At the GGA-PBEsol level, oP10-FeB4 shows a volume of 7 Å^3/atom. In the lab, it shows a volume of 7.28 Å³/atom (diffraction).